Simulation summary

compound; symmetry; functional; mean atomic volume [Å³ per atom]; measured
MoIrAl; F-43m; r2SCAN+D4; 17.0; -
SrOs2O6; R32; DFT (r2SCAN); 12.6; -
YScCl3; C2/m; HSEsol; 23.3; -
RuSeS; P213; r2SCAN+rVV10; 16.1; -
Ag2BaO2; I41/amd; DFT (PBE); 19.3; -
BeCO3 (beryllium carbonate); I-4; DFT (r2SCAN); 11.6; -
ScFe2Si2; I4/mmm; DFT (PBE); 14.0; ScFe2Si2 (Pbcm): volume = 13.44 Å³/atom (diffraction)
Tl2RhF6; I4/mmm; DFT (r2SCAN); 17.2; -
LiYCdAs2; P3m1; DFT (r2SCAN); 22.1; -
MnNi3Be4; I4/mmm; r2SCAN+rVV10; 9.0; -
GaTeI; P21/c; DFT (PBE); 40.5; -
K2MnS2; P42/mcm; DFT (r2SCAN); 26.6; K2MnS2 (Ibam): volume = 27.06 Å³/atom (diffraction)
MnPt2Be; P4/mmm; DFT (r2SCAN); 13.0; -
AcAlF6; P4/nmm; r2SCAN+rVV10; 14.7; -
Na2CoCl4 (sodium tetrachlorocobaltate); Pnma; r2SCAN+U; 25.1; -
MgIn2S4 (magnesium indium sulfide); P3m1; DFT (r2SCAN); 24.4; MgIn2S4 (Fd-3m): volume = 21.80 Å³/atom (diffraction)